{"formula": "Ba2Lu2O5", "sg": "P4/mmm", "xc": "SOGGA", "elastic stiffness coefficient c13 [GPa]": 62.62, "elastic stiffness coefficient c33 [GPa]": 129.9, "elastic stiffness coefficient c44 [GPa]": 39.41, "Poisson's ratio from the Hill-averaged bulk and shear moduli": 0.382}
{"formula": "Co4Cu3", "sg": "I4/mmm", "xc": "DFT (PBEsol)", "elastic stiffness coefficient c13 [GPa]": 176.7, "elastic stiffness coefficient c33 [GPa]": 248.0, "elastic stiffness coefficient c44 [GPa]": 130.3, "largest atomic spin magnetic moment [μ_B]": 1.523, "Poisson's ratio from the Hill-averaged bulk and shear moduli": 0.316, "longitudinal wave speed cL in a polycrystal [km s⁻¹]": 5.725}
{"formula": "RbMg4As3", "sg": "P4/mmm", "xc": "DFT (PBEsol)", "elastic stiffness coefficient c13 [GPa]": 9.28, "elastic stiffness coefficient c33 [GPa]": 39.62, "elastic stiffness coefficient c44 [GPa]": 6.23, "Poisson's ratio from the Hill-averaged bulk and shear moduli": 0.264}
{"formula": "UGeS", "sg": "P4/nmm", "experiment": "ordered moment 1.26 μB (for U, 4 K, neutron powder diffraction)", "xc": "DFT (PBEsol)", "elastic stiffness coefficient c13 [GPa]": 35.93, "elastic stiffness coefficient c33 [GPa]": 193.5, "elastic stiffness coefficient c44 [GPa]": 70.53, "largest atomic spin magnetic moment [μ_B]": 1.531, "Poisson's ratio from the Hill-averaged bulk and shear moduli": 0.224, "longitudinal wave speed cL in a polycrystal [km s⁻¹]": 4.588}